Simulation summary

With DFT (r2SCAN), we obtain for hexagonal AlZr4N2S (space group P-6m2) an unscreened Drude plasma frequency ħω_p of 3.95 eV, a smallest eigenvalue of the unscreened plasma frequency tensor of 2.51 eV, an energy of the lowest plasmon mode of 16.10 eV, a solar-weighted absorptance of an optically thick sample of 42 %, a daylight transmittance of a 10 nm film of 24 % and a hyperbolic window width of 0.00 eV. Calculations on monoclinic CH3Cl3Te (space group P21/c) with r2SCAN+rVV10 yield a volume per atom of 18 A^3/atom. Experimentally, it has a volume of 18.84 Å³/atom (diffraction). With r2SCAN+rVV10, we obtain for C5H3ClN6Pd (space group C2/c) an EFG V_zz (Cl) of 20.4 ×10²¹ V/m², a quadrupole asymmetry parameter for chlorine of 0.18, a Cl quadrupolar coupling constant C_Q (absolute value) of 40.2 MHz and a highest ν_NQR(Cl) of 20.2 MHz. With r2SCAN+U, we obtain for trigonal AcCrPuO6 (space group P-31c) a Cr 3d orbital occupancy per atom of 4.0, an occupied Cr 3d band centre relative to the VBM of -2.37 eV, an Ac 6d orbital occupancy per atom of 0.9, an occupied Ac 6d band centre relative to the VBM of -3.54 eV, an Ac 5f orbital occupancy per atom of 0.4 and an occupied Ac 5f band centre relative to the VBM of -2.85 eV. Calculations on monoclinic RbCuCl3 (rubidium copper trichloride) (space group C2/c) with hybrid DFT (HSE06) yield a calculated minimum direct band gap of 2.80 eV. Calculations on monoclinic Ag2As2Se5 (space group C2/m) with r2SCAN+rVV10 yield a Drude plasma frequency of 1.92 eV, a square root of the mean-square Fermi velocity of 3.15 ×10⁵ m/s, an interconnect figure of merit ρλ of 46.8 ×10⁻¹⁶ Ω m², a smallest intraband plasma frequency of 0.78 eV, a ħω_p (max) of 2.97 eV and a ρ_0λ along the best axis of 22.4 ×10⁻¹⁶ Ω m². Calculations on Ba2Be2HfO6 (space group R-3m) with DFT (r2SCAN) yield an E_hull of 34 meV/atom, a cohesive energy of 6.42 eV atom⁻¹, a density of 6.41 g cm⁻³ and an E_form (SOC) of -3.232 eV atom⁻¹. Calculations on orthorhombic SnSbAs (space group Imm2) with r2SCAN+rVV10 yield a reflectance at 450 nm of 73 %, a reflectance at 550 nm of 72 %, a reflectance at 633 nm of 73 % and a reflectance at 650 nm of 73 %. Calculations on trigonal Ba3CrPu2O9 (space group P-3m1) with DFT (r2SCAN) yield an enthalpy of formation of -3.1 eV atom⁻¹. Calculations on rhombohedral Mg4IrCu2 (space group R-3m) with DFT (r2SCAN) yield a Bader partial charge averaged over Mg sites of 1.51 e, a Bader partial charge averaged over Ir sites of -2.64 e and a Bader partial charge averaged over Cu sites of -1.70 e. With r2SCAN+U, we obtain for Ra2UTiO6 (space group I4/mmm) an enthalpy of formation of -3.4 eV atom⁻¹. Calculations on Y2Cu3Zn4 (space group Fmmm) with DFT (r2SCAN) yield a hyperbolic window width of 0.00 eV and a mean imaginary part of the interband dielectric function from 800 to 2500 nm of 51. With DFT (r2SCAN), we obtain for hexagonal rubidium hexafluorogermanate (space group P63mc) an electron effective mass m* of 0.62 mₑ. Calculations on CaPdCu2Si (space group Imm2) with hybrid DFT (HSE06) yield a calculated energy gap of 0.0 eV. Calculations on cubic K3Hg4F12 (space group Im-3) with DFT (r2SCAN) yield a K 3p orbital occupancy per atom of 6.0, a mean energy of the filled potassium 3p states measured from the Fermi level of -11.01 eV, a Hg 5d orbital occupancy per atom of 9.8, a mean energy of the filled mercury 5d states measured from the Fermi level of -4.50 eV, a F 2p orbital occupancy per atom of 5.7 and a mean energy of the filled fluorine 2p states measured from the Fermi level of -2.74 eV. Calculations on rhombohedral GaZr4S8 (space group R-3m) with r2SCAN+rVV10 yield an imaginary part of the interband dielectric function at 3 eV of 9.0 and an imaginary part of the interband dielectric function at 5 eV of 5.6. Calculations on monoclinic K2NbBr2Cl4 (space group C2/m) with r2SCAN+rVV10 yield a shortest Nb–Cl distance of 2.41 Å, a shortest Nb–Br distance of 2.60 Å and a shortest K–Cl distance of 3.30 Å. Calculations on monoclinic MnNi6Rh2 (space group C2/m) with DFT (r2SCAN) yield a bulk modulus B of 195 GPa. Calculations on monoclinic Ni3RhCu (space group P21/m) with DFT (r2SCAN) yield a magnetization M of 0.6 μ_B/atom. Calculations on rhombohedral NaCeBe2H8 (space group R-3) with DFT (r2SCAN) yield an in-plane (ab) electron effective mass of 38 mₑ. With DFT (r2SCAN), we obtain for rhombohedral Hf3Zr4TiN8 (space group R-3m) an unscreened Drude plasma frequency ħω_p of 7.25 eV, a smallest eigenvalue of the unscreened plasma frequency tensor of 7.05 eV, an energy of the lowest plasmon mode of 3.27 eV, an above-plasmon transparency window width of 0.00 eV, a localised surface plasmon Q factor (−ε_1/ε_2) for 633 nm light of 4.2 and a solar-weighted absorptance of an optically thick sample of 14 %. Calculations on tetragonal Zr5CrSb2 (space group I4/mcm) with DFT (r2SCAN) yield a maximum integrated spin magnetization within an atomic sphere of 2.84 Bohr magnetons. Calculations on triclinic Ca2CoAlO5 (space group P1) with r2SCAN+U yield a hole mass along the b-axis of 0.54 mₑ, a hole effective mass at 5° from the c* axis of 3.5 mₑ and a m_h* (5° from a) of 6.6 mₑ. Calculations on hexagonal Hf2Zr6Fe (space group P-62m) with DFT (r2SCAN) yield a DOS at the Fermi level of 1.20 per eV per atom.